First-principles data

At the r2SCANh level, SrBe4TcO7 in #186 shows a theoretical minimum direct energy gap of 3.45 eV, a mass per unit volume of 4.80 g/cm^3 and an energy above the lowest-energy combination of other phases of -11 meV per atom.
According to HSE06, ThSnNSeI in Pmmn has a theoretical minimum direct energy gap of 1.32 eV, a mass per unit volume of 6.55 g/cm^3 and an energy above the lowest-energy combination of other phases of 32 meV per atom.
According to r2SCAN+U, Mo2O3 in #206 has a theoretical minimum direct energy gap of 2.45 eV.
According to HSE06, KInSb3P in #11 has a theoretical minimum direct energy gap of 1.03 eV.
According to HSE06, K2Sn2O3 in #12 has a theoretical minimum direct energy gap of 1.88 eV.
At the HSE06 level, Mo8BS16Br3 in R32 shows a theoretical minimum direct energy gap of 2.12 eV.
At the HSE06 level, CuNbO3 in #167 shows a theoretical minimum direct energy gap of 1.54 eV, a mass per unit volume of 6.19 g/cm^3 and an energy above the lowest-energy combination of other phases of 98 meV per atom. Experimentally, CuNbO3 (C2/m) has a smallest direct gap of 2.09 eV (powder, diffuse reflectance).
At the HSE06 level, VReS4 in #51 shows a theoretical minimum direct energy gap of 1.70 eV and a theoretical band gap with SOC of 1.05 eV.
At the HSE06 level, CuCoVO4(OH) in #19 shows a theoretical minimum direct energy gap of 2.78 eV.
At the HSE06 level, InCrO3 in #148 shows a theoretical minimum direct energy gap of 3.89 eV.
At the HSE06 level, NaReO4 in #88 shows a theoretical minimum direct energy gap of 5.05 eV and a theoretical band gap with SOC of 5.00 eV.
At the HSE06 level, beta-CdTeO3 shows a theoretical minimum direct energy gap of 3.93 eV.
According to HSE06, Pb2Si3O6(TeO3)2 in P213 has a theoretical minimum direct energy gap of 5.09 eV and a theoretical band gap with SOC of 4.83 eV.
At the HSEsol level, OF2 in Aea2 shows a theoretical minimum direct energy gap of 6.43 eV, a mass per unit volume of 1.47 g/cm^3 and an energy above the lowest-energy combination of other phases of 45 meV per atom.
At the HSE06 level, Mg2HgCdZn2As4 in #110 shows a theoretical minimum direct energy gap of 0.73 eV.
According to HSE06, Ac2O3 in C2/m has a theoretical minimum direct energy gap of 4.78 eV.
At the HSE06 level, CuHgInTe3 in #4 shows a theoretical minimum direct energy gap of 0.68 eV, a mass per unit volume of 6.57 g/cm^3 and an energy above the lowest-energy combination of other phases of 10 meV per atom.
At the HSE06 level, BaNb2O6 in #160 shows a theoretical minimum direct energy gap of 3.46 eV. Experiment gives BaNb2O6 (C2221) a band gap of 3.84 eV (powder, diffuse reflectance).
According to HSE06, K6Mg3As4S14 in #199 has a theoretical minimum direct energy gap of 2.99 eV, a mass per unit volume of 2.34 g/cm^3 and an energy above the lowest-energy combination of other phases of 28 meV per atom.
At the HSE06 level, Mg2ZnV2O8 in #4 shows a theoretical minimum direct energy gap of 5.29 eV, a mass per unit volume of 3.25 g/cm^3 and an energy above the lowest-energy combination of other phases of 1 meV per atom.
At the r²SCAN level, Ru3OsGa4Al4 in #153 shows a theoretical minimum direct energy gap of 0.66 eV.
According to r²SCAN, SrNdGaGeO6 in #2 (remark: 4f levels left out) has a theoretical minimum direct energy gap of 3.28 eV.
According to HSE06, Lu2Be2CoAlO8 in #14 has a theoretical minimum direct energy gap of 4.53 eV and a theoretical band gap with SOC of 4.32 eV.
At the HSE06 level, K2SeS4 in #62 shows a theoretical minimum direct energy gap of 2.48 eV.